* Mn7Sn (Fm-3m): DFT (LDA) (remark: doubtful: it includes the strain energy of another functional's geometry) enthalpy of formation 0.96 eV atom⁻¹
* TiMo2S8 (P-3m1): GFN1-xTB (tight binding) calculated minimum direct energy gap 0.626 eV
* UCu2P2 (P-3m1), (10-10)-plane biaxial strain: +0.75%: TM magnetic moment per atom 0.40 Bohr magnetons per atom
* Ta4VCr5 (P4/mmm): DFT-PBEsol DOS within ~0.2 eV of EF 0.978 states/eV per atom, VRH shear modulus G 59.32 GPa, E_Hill 164.2 GPa, second-order elastic constant C11 383.5 GPa, second-order elastic constant C12 157.3 GPa, second-order elastic constant C13 162.4 GPa
* KAuCdSe2 (P2/c): DFT-r2SCAN average volume per atom 28.9 A^3/atom
* ordered Ga0.5Al3.5NAs3 (Pm): DFT-PBEsol DOS within ~0.4 eV of EF 0.114 states/eV per atom
* MgAu2F12 (P-4m2): N12-SX calculated minimum direct energy gap 3.770 eV
* Cd5BeSe4Te2 (P3m1): PET-OMat-S+D3(BJ) (machine-learned potential) VRH shear modulus G 10.62 GPa, E_Hill 29.65 GPa, second-order elastic constant C11 55.34 GPa, second-order elastic constant C12 41.71 GPa, second-order elastic constant C13 36.48 GPa, second-order elastic constant C33 92.72 GPa
* antiperovskite Sc3InN (Pm-3m), at 1.5 GPa: WC DOS within ~0.2 eV of EF 0.457 states/eV per atom
* Ta4CoP (P4/mcc): DFT-r2SCAN ρ_calc 14.55 g/cm3, mean NN distance 2.538 Å, a 6.112 Å, cell parameter along the c axis 4.971 Å, average distance from the Ta site to its 15 nearest neighbors 2.982 Å
* MnIn12 (Im-3): vdW-DF-cx calculated E_gap 0.00 eV
* BeSnPBi (Cc): DFT-r2SCAN VRH shear modulus G 38.30 GPa, E_Hill 94.40 GPa, Poisson's ratio νH in the Hill approximation 0.232, longitudinal wave velocity of the polycrystalline aggregate 4.218 km s⁻¹, shear sound speed (polycrystalline) 2.491 km s⁻¹, Debye temperature ΘD from the average sound velocity 282.0 K
* LiZrPdAl (P4/nmm): r²SCAN+rVV10 (remark: doubtful: it includes the strain energy of another functional's geometry) energy relative to the F-43m ordering 188.1 meV/atom
* CsKInBi (R3m), at 1.5 GPa: MACE-MPA-0+D3(BJ) (machine-learned potential) average volume per atom 39.0 A^3/atom
* rock-salt zirconium mononitride: DFT-PBEsol DOS within ~0.2 eV of EF 0.325 states/eV per atom, mean magnitude of the group velocity on the Fermi surface 10.39 10⁵ m/s, VRH shear modulus G 162.4 GPa, E_Hill 406.0 GPa, second-order elastic constant C11 590.1 GPa, second-order elastic constant C12 110.7 GPa [experimental value: shear modulus 157 GPa (cubic rocksalt), Young's modulus 510 GPa (fcc), C11 471 GPa (rock salt), C12 88 GPa (295 K, neutron scattering)]
* D019 Ti3In (P6_3/mmc), (0001)-plane biaxial strain: +1%: DFT-r2SCAN calculated E_gap 0.00 eV
* TiMnPdCd (Pmmm): DFT-PBEsol (remark: doubtful) enthalpy of formation -0.13 eV atom⁻¹
* MgIn2SnAs4 (C2): PET-MAD-S 1.6 (machine-learned potential) average volume per atom 28.1 A^3/atom
* Ca2Ni2O5 (P4/mmm): HSEsol (remark: doubtful) calculated E_gap 0.86 eV
* SnS2 (tin(IV) sulfide), 2D sheet: DFT (LDA) (remark: without LO-TO splitting) highest optical phonon frequency at Γ 361 cm-1
* Ba4AgAuO6 (Cmcm), at 10 GPa: DFT-r2SCAN average volume per atom 16.5 A^3/atom [experimental value: Ba4AgAuO6 (Cmcm) at ambient pressure: volume 18.22 Å³/atom (diffraction)]
* Sr2Au6In (Fm-3m), at 2 GPa: PET-MAD-S 1.6 (machine-learned potential) average volume per atom 23.3 A^3/atom
* Pt2CoPdNi4Si4 (Amm2), (001)-plane biaxial strain: -1%: DFT-HSE06 average volume per atom 11.9 A^3/atom
* RbFeSe2 (C2/c): SevenNet-0 (machine-learned potential) average volume per atom 30.7 A^3/atom